When monoclinic scandium orthotantalate (ScTaO4) (space group Pc) is calculated with GGA-PBEsol, the static dielectric constant is 22. When Zr3SiO8 (space group Cmmm) is calculated with GGA-PBEsol, the volume is 11 Å³ per atom. We ran vdW-DF-cx on hexagonal TiSSe (space group P63mc) and found that its volume is 21 Å³ per atom. We ran CHGNet 0.3.0 (machine-learned potential) on LiV2O4 (space group Fd-3m) (-0.75% biaxial strain in the (001) plane) and found that its volume is 11 Å³ per atom. Experimentally, unstrained LiV2O4 (Fd-3m) has a volume of 10.00 Å³/atom (295 K, diffraction). We ran LDA+SOC on fcc nickel and found that its magnetic moment is 0.6 μB per atom. When it is measured, the saturation moment per atom is 0.616 μB. We ran GGA-PBEsol on orthorhombic LaAlZrO5 (space group Amm2) (P = 6 GPa) (remark: doubtful) and found that its hole mass (harmonic mean over directions) is 5.586 m_e. We ran PET-MAD-S 1.6 (machine-learned potential) on rutile germanium oxide (space group P42/mnm) (-0.8% uniaxial strain parallel to [100]) and found that its volume is 9 Å³ per atom. In the lab, unstrained GeO2 (P42/mnm) shows a volume of 9.23 Å³/atom (diffraction). When rutile titania (space group P42/mnm) (+1% uniaxial strain parallel to [001]) is calculated with Buckingham (force field), the energy relative to the unstrained cell is 1.143 meV/atom and the uniaxial stress, positive in tension is 3.599 GPa. We ran r²SCAN on monoclinic SnWO5 (space group Cc) and found that its longest distance from Sn to its first shell of neighbours is 2.246 Å. We ran GGA-PBE on defect chalcopyrite HgGa2S4 (space group I-4) and found that its shear modulus (Hill average) is 21.13 GPa, its Young's modulus (Hill average) is 53.18 GPa, its elastic constant C11 is 53.60 GPa, its elastic constant C12 is 24.65 GPa and its elastic constant C13 is 29.76 GPa. When SnGeS2 (space group R-3m) is calculated with MACE-MPA-0 (machine-learned potential), the shear modulus (Hill average) is 25.83 GPa, the Young's modulus (Hill average) is 68.44 GPa, the elastic constant C11 is 95.48 GPa, the elastic constant C12 is 39.58 GPa, the elastic constant C13 is 56.58 GPa and the elastic constant C33 is 91.29 GPa. When monoclinic Ag6STeI2 (space group C2) (-2.25% uniaxial strain parallel to [001]) is calculated with PBEsol+D3, the calculated band gap is 0.3 eV. When FeNi2Te4 (space group Fd-3m) is calculated with MACE-MPA-0 (machine-learned potential), the volume is 21 Å³ per atom. When Pb2BiNbO6 (space group Amm2) (-3% biaxial strain in the (010) plane, other dimensions held) is calculated with r²SCAN, the mean distance to the nearest neighbour is 2.057 Å, the shortest distance from Nb to its first shell of neighbours is 1.830 Å and the longest distance from Nb to its first shell of neighbours is 1.890 Å. We ran WC on tetragonal CrFePtNi (space group P4mm) and found that its magnetic moment is 0.9 μB per atom. We ran HSE06@PBE on orthorhombic ordered In0.5Al0.5N (space group Pna21) and found that its calculated smallest direct gap is 2.591 eV. Experiment gives In0.5Al0.5N (alloy, wurtzite, P63mc) an optical gap of 2.56 eV (film, sputtered on sapphire, degenerate n-type 10^20-10^21 cm-3, Burstein-Moss shifted). We ran r²SCAN on monoclinic Ti2CuAl3 (space group Cm) (+1.5% biaxial strain parallel to (010)) and found that its volume is 15 Å³ per atom. We ran TPSS on Sn (space group Ia-3) (+2% uniaxial strain along [001]) and found that its density of states within about 0.2 eV of the Fermi level is 0.293 states/eV per atom. When hexagonal Na6CO (space group P-6m2) is calculated with PBE+D3(BJ) (remark: doubtful: it includes the strain energy of another functional's geometry), the formation energy is 0.1 eV per atom. We ran GGA-PBE on ZrWN2 (space group P-6) and found that its density of states within about 0.4 eV of the Fermi level is 0.165 states/eV per atom. We ran r2SCAN+rVV10 on tetragonal ordered Ge0.5Sn1.5ZnO3 (space group P4mm) and found that its density is 5.549 g/cm³, its mean distance to the nearest neighbour is 2.090 Å, its lattice constant a is 3.817 Å, its lattice constant c is 13.47 Å and its mean distance from the Ge site to its 4 nearest neighbours is 2.122 Å. When MnP-type platinum monosilicide is calculated with GGA-PBE, the formation energy is -0.7 eV per atom. In the lab, it shows a formation enthalpy of -120 kJ/mol (298.15 K). We ran PBE+D3(BJ) on monoclinic ordered Ta0.25Nb0.75S2 (space group P2/m) (+1% biaxial strain parallel to (001)) and found that its volume is 19 Å³ per atom. We ran PET-OMAD-S (machine-learned potential) on orthorhombic Cd2CuO3 (space group Immm) (+0.5% biaxial strain parallel to (100)) and found that its volume is 12 Å³ per atom.